[r²SCAN] Zr-Co-Cu compound Zr4CoCu (space group Cmmm, No. 65): lowest zone-center optical phonon frequency (negative if imaginary) = 73.52 1/cm
[GGA-PBEsol] EuGe2-type BaSi2: volume per atom = 24.4 Å^3/atom; vs experiment: volume = 25.20 Å³/atom (diffraction)